{"compound": "HgSe (mercury selenide)", "space_group": "P3221", "system": "uniaxial strain ε = +0.8% along [1-100]", "method": "PET-MAD-S 1.6 (machine-learned potential)", "cell volume per atom [Å³/atom]": 28, "experimental value": "unstrained HgSe (F-43m): volume 27.98 Å³/atom (diffraction)"}
{"compound": "In3Sb2As", "space_group": "I4/mmm", "system": "uniaxial strain ε = -0.8% along [110]", "method": "hybrid DFT (HSE06)", "near-Fermi-level density of states (DOS, window half-width ≈ 0.2 eV) [states/eV per atom]": 0.487}
{"compound": "double perovskite calcium magnesium tungstate", "method": "DD-RSH-CAM", "median optical excitation energy [eV]": 11.18}
{"compound": "CrMo2SiN2", "space_group": "P4mm", "method": "hybrid DFT (HSE06)", "near-Fermi-level density of states (DOS, window half-width ≈ 0.2 eV) [states/eV per atom]": 0.297}